crystal  symmetry  case  experiment  functional  remark  result
wurtzite BN(11-20)  -  film 5.1 angstroms in thickness  -  GGA-PBE  -  ionization potential 6.56 eV
Ga2NAs  P-4m2  N_i×, supercell size: 32 atoms  -  PBE+D3(BJ)  doubtful  cell spin magnetic moment 0.925 Bohr magnetons
ε-Cu3Sn  Pmmn  -  volume 14.05 Å³/atom (diffraction)  r²SCAN  -  mean atomic volume 14.1 Å³/atom
barium calcium fluoride (BaCaF4)  R-3m  (11-20)-oriented surface, film 10.3 angstroms in thickness  -  GGA-PBEsol  -  surface energy per unit area 0.37 J m⁻²
Sn2Pt2Se3S5  -  sheet  -  GGA-PBEsol  doubtful: it includes the strain energy of another functional's geometry  formation energy per atom -0.39 eV atom⁻¹
bismuthinite (Bi2S3)  Pnma  two-dimensional crystal, 2 layers thick  -  PBE+D3(BJ)  -  CBM depth below vacuum 4.15 eV
lithium vanadium fluoride (LiVF4)  I41/a  (110)-oriented surface, film 5.1 angstroms in thickness  -  SevenNet-0 (machine-learned potential)  -  surface energy per unit area 0.28 J m⁻²
SnGeCSi2  Cm  -  -  MACE-MPA-0 (machine-learned potential)  -  formation energy per atom 0.30 eV atom⁻¹
tungsten molybdenum nitride (WMoN2)  P3m1  Vac_Mo× (site 1 of 2), 32-atom supercell, referenced to the pure elements  -  MACE-MPA-0 (machine-learned potential)  -  defect formation enthalpy ΔHf 0.85 eV
Ge13Si3  Cm  neutral Ge vacancy (site 1 of 10), 32-atom cell, Ge-rich  -  GGA-PBEsol  doubtful  defect formation enthalpy ΔHf 2.20 eV
MgO  Pm-3n  -  MgO (fcc, Fm-3m): formation enthalpy -143.84 kcal/mol, or -3.1188 eV/atom (298 K)  GGA-PBE  -  formation energy per atom -2.60 eV atom⁻¹
Ti2VCN2(010)  Immm  film 6.2 angstroms in thickness  -  GGA-PBEsol  -  computed band gap 0.00 eV
beta-cristobalite SiO2(110)  I-42d  film 7.1 angstroms in thickness  bulk SiO2 (amorphous): band gap 8.9 eV (approximate)  GGA-PBEsol  -  computed band gap 3.66 eV
InSb3Te6  -  P_Te (site 5 of 6) in a sheet, 16.7% P substitution  -  PBE+D4  doubtful  work function 5.04 eV
barium lead hafnium oxide (BaPbHf2O6)  Amm2  -  -  GGA-PBE  -  lattice parameter along the a axis 8.352 Å; cell parameter along the b axis 5.899 Å; c 5.953 Å; theoretical density 9.030 g/cm3; average nearest-neighbor distance 2.185 Å
BaSrZrTiO6  I-4  -  -  GGA-PBE  doubtful: it includes the strain energy of another functional's geometry  formation energy per atom -3.17 eV atom⁻¹
Mg-Ag-Cd compound MgAg2Cd  Fm-3m  -  -  GGA-PBEsol  -  N(E) within ~0.4 eV of EF 0.276 states/eV per atom
TaVO5  P21/m  -  TaVO5 (Pnma): volume 16.19 Å³/atom (diffraction)  PBE+D3(BJ)  -  mean atomic volume 12.2 Å³/atom
strontium calcium titanium oxide (SrCaTi2O6)  Cmcm  Fe_Ti, 12.5% Fe substitution  -  PBE+U  -  cell spin magnetic moment 4 Bohr magnetons; max. atomic spin moment ms 3.522 Bohr magnetons
Zn3SSeTe  P3m1  Te_S×, supercell size: 24 atoms  -  GGA-PBEsol  -  mean outward relaxation of the nearest neighbours around the defect 0.197 Å; maximum host-atom displacement Δr_max 0.229 Å
BaSrTiSnO6  Pmmm  -  -  GGA-PBE  doubtful: the cell and its end members may not have kept one structure  ΔH_mix relative to Ba2TiSnO6 (P4/mmm) and Sr2TiSnO6 (P4/mmm) 2.691 meV/atom
Ga3BP4  P-43m  -  -  GGA-PBE  -  orientationally averaged effective hole mass (harmonic average) 0.301 mₑ; G_Hill 62.65 GPa; polycrystalline Young's modulus (Hill) 152.9 GPa; maximum zone-centre vibrational frequency of the computational cell 563.8 cm-1; ΔH_mix relative to GaP (F-43m) and BP (F-43m) 140.1 meV/atom; Hill-averaged Poisson ratio 0.221
BSbO4  I41/amd  (110) surface, 8.9 Å film  -  r2SCAN+D3(BJ)-ATM  -  surface energy per unit area 1.54 J m⁻²
LiGaSi  F-43m  -  volume 18.83 Å³/atom (diffraction)  PET-OMat-S (machine-learned potential)  -  mean atomic volume 16.9 Å³/atom
CrOCl  -  Se_Cl in a sheet, 25% Se substitution  -  PBE+U  -  cell spin magnetic moment 11 Bohr magnetons; max. atomic spin moment ms 2.990 Bohr magnetons
Ge2AsP  -  Si substituting for As (site 3 of 3) in a sheet, 11.1% Si  -  LDA  -  cell spin magnetic moment 1 Bohr magnetons; max. atomic spin moment ms 0.177 Bohr magnetons
zinc cadmium oxide (ZnCdO2)  P-4m2  -  -  vdW-DF  -  incompressibility 112 GPa
TiOBr  Pmmn  two-dimensional crystal, 1 layer thick  -  r2SCAN+rVV10  -  N(E) within ~0.2 eV of EF 0.560 states/eV per atom
hafnium zirconium titanium oxide (HfZrTi6O16)  Pmmm  -  -  TPSS  doubtful  CBM effective mass 1.04 mₑ
InGaAlP3  P3m1  neutral Al interstitial, 24-atom cell  -  SCAN  doubtful  cell spin magnetic moment 0.221 Bohr magnetons; max. atomic spin moment ms 0.016 Bohr magnetons
TlGaTe2  I4/mcm  (100) surface, 8.4 Å film  -  r²SCAN  -  ionization potential 5.65 eV
α-SnO  -  Sb_Sn, 1 out of 16  -  PBE+D3(BJ)  -  substitution energy 1.05 eV